compound; symmetry; case; functional; remark; net magnetization [μB/atom]; observed
AlMnRuTa; #216; (001)-plane biaxial strain: -1%; vdW-DF-cx; -; 0.23; -
hexagonal FeTe; -; Pnma symmetry before optimization; LAK; -; 1.14; -
O₄TiV; #65; -; DFT (PBEsol); -; 0.17; -
CrHf₅N₆; #123; -; DFT (PBEsol); -; 0.21; -
CoIMnP; #156; -; DFT (PBE); -; 1.11; -
SbSe₄V; -; freestanding sheet, uniaxial strain εyy = +0.8%, y in-plane and ⊥ shortest lattice vector; HSEsol; -; 0.26; -
CoNi₆Pd; #166; at 20 GPa; vdW-DF-C09; -; 0.63; -
K2NiF4-type CrO₄Sr₂; -; -; SCAN; -; 0.29; -
Ni₈Pd₃Pt; #12; -; DFT (PBE); -; 0.54; -
CoCuNb; #74; -1.2% [001] uniaxial strain; DFT (PBEsol); doubtful; 0.10; -
Ba₂FeNbO₆; #123; (001)-plane biaxial strain: -1.5%; DFT (PBE); -; 0.41; -
NaFeO2; C2/m; +1% biaxial strain in the (100) plane; DFT (PBE); -; 0.00; unstrained NaFeO2 (R-3m): saturation moment per atom = 1.25 μB (in a saturating field, pulsed-field magnetization to 25 T)